optB88-vdW run on Ba2Zn3In4Sn [P-4m2] finished: density of states within about 0.4 eV of the Fermi level = 0.376 states/eV per atom
DFT (r2SCAN) run on Ti2N2O [P1] finished: lattice constant a = 3.015 Å, lattice constant b = 6.808 Å, lattice constant c = 7.600 Å
MACE-MPA-0 (machine-learned potential) run on YNi2Ge [P63/mmc] finished: elastic constant C44 = 50.45 GPa, Poisson's ratio (Hill average) = 0.252, longitudinal speed of sound in a polycrystal = 5.060 km/s, transverse speed of sound in a polycrystal = 2.913 km/s, elastic Debye temperature = 377.5 K
DD-r²SCANH run on SnP2O6F2 [P-3], Ge substituting for P, 1 in 6 finished: calculated widest gap near the Fermi level = 5.722 eV, calculated gap between filled and empty levels = 2.200 eV, net spin moment of the cell = 1 μB, largest spin moment on one atom = 0.305 μB
BEEF-vdW run on Sr2SbSnAs [P-1], neutral Sn vacancy, 30-atom cell, from the pure elements (remark: doubtful: it includes the strain energy of another functional's geometry) finished: formation energy = 1.07 eV
hybrid DFT (HSE06) run on V2CoNi2Si4 [I4mm], (100)-oriented surface, slab thickness = 5.7 Å finished: calculated band gap = 0.00 eV
DFT-LDA run on Sn2Sb2Se5 [P-3m1] finished: calculated gap between filled and empty levels = 0.071 eV
r²SCAN+SOC run on Mg5In [R32], (10-10)-oriented surface, slab thickness = 9.5 Å finished: work function = 3.58 eV
DFT-LDA run on AuCuIn [I4mm], Zn substituting for Cu, 1 in 9 finished: density of states within about 0.4 eV of the Fermi level = 0.310 states/eV per atom
PBEsol+DMFT run on Ni2VP3 [Pmc21], (010)-oriented surface, slab thickness = 8.6 Å finished: largest lasting moment of a d shell in the paramagnet = 0.997 μB, largest instantaneous moment of a d shell = 2.049 μB, mass enhancement of the quasiparticles = 1.826
r²SCAN+D3(BJ)-ATM run on Zr5N5O2 [C2/m], neutral nitrogen monovacancy (V_N) (4-fold site), 36 atoms/cell finished: density of states within about 0.4 eV of the Fermi level = 0.154 states/eV per atom
Stillinger-Weber (force field) run on Cd4SSe2Te [Amm2] finished: bulk modulus = 52 GPa
N12 run on NiAu2Sn4 [C2/m] finished: density of states within about 0.2 eV of the Fermi level = 0.382 states/eV per atom
DFT (PBEsol) run on Sc6Sb5Te [C2/m], (010)-oriented surface, slab thickness = 18.5 Å finished: work function = 4.10 eV
DFT (PBEsol) run on YRh2GaSi [P4/nmm] finished: lowest optical phonon at the zone centre (negative if imaginary) = 71.19 cm⁻¹
DFT (r2SCAN) run on NaSrVF6 [P312], neutral V interstitial, 27-atom cell finished: largest shift of a host atom = 0.362 Å
DFT (PBEsol) run on Sc6Si2C [Fm-3m], Hf substituting for Sc, 1 in 24 finished: substitution energy = 0.33 eV
hybrid DFT (HSE06) run on Ga7As5Sb2 [Imm2], neutral arsenic monovacancy (V_As) (site 1 of 3), 28 atoms/cell finished: calculated gap between filled and empty levels = 0.000 eV
PET-MAD-S 1.6 (machine-learned potential) run on Sc4P3Te [P63/mmc], substitutional selenium on the phosphorus site (Se_P) (site 1 of 2), substitution level 1/18 finished: substitution energy = -0.52 eV
hybrid DFT (HSE06) run on RuPtNi2 [P4/mmm], (110)-oriented surface, slab thickness = 5.6 Å finished: work function = 4.92 eV
TM run on In2AlTe4 [I-42m], (101)-oriented surface, slab thickness = 11.3 Å (remark: doubtful: it includes the strain energy of another functional's geometry) finished: surface energy = 0.33 J/m²
hybrid DFT (HSE06) run on Sc3NiCu2 [Cmmm], (010)-oriented surface, slab thickness = 13.4 Å finished: density of states within about 0.2 eV of the Fermi level = 0.613 states/eV per atom
DFT (PBEsol) run on La2Ir4Sn3Ge [P-4m2], neutral Ge-on-Sn antisite (4-fold site), 30-atom cell, from the pure elements finished: formation energy = -0.63 eV
DFT (r2SCAN) run on Sn3Ge4C [P3m1], (11-20)-oriented surface, slab thickness = 8.1 Å finished: work function = 4.65 eV
rev-vdW-DF2 run on Ta3W4N7 [P-6m2] finished: density of states within about 0.4 eV of the Fermi level = 0.420 states/eV per atom
DFT (PBEsol) run on Ba2Pd6SiAs [R-3m], neutral palladium monovacancy (V_Pd), 30-atom supercell, referenced to the pure elements finished: formation energy = 1.02 eV
DFT (PBEsol) run on Ta4V4Fe3Co [P4/nbm] finished: volume = 13.8 Å³ per atom
DFT (r2SCAN) run on BiInO3 [Pna21] finished: volume = 14.2 Å³ per atom; vs measured: volume 13.99 Å³/atom (diffraction)
DFT (PBEsol) run on Ti3TaC [C2/m], neutral titanium monovacancy (V_Ti) (13-fold site), 30 atoms/cell finished: density of states within about 0.4 eV of the Fermi level = 0.965 states/eV per atom
hybrid DFT (HSE06) run on Hg2Zn4SeTe5 [P3m1], substitutional gold on the zinc site (Au_Zn) (site 1 of 4), substitution level 1/12 finished: calculated gap between filled and empty levels = 0.000 eV
hybrid DFT (HSE06) run on KLi2Sb, film with its surfaces parallel to the (010) planes, thickness: approx. 14 Å, indexing: ordered cell, substitution: Ag for outermost Li finished: ionization energy = 3.84 eV
TPSS run on YbAgGe [P-62m] finished: density of states within about 0.4 eV of the Fermi level = 0.584 states/eV per atom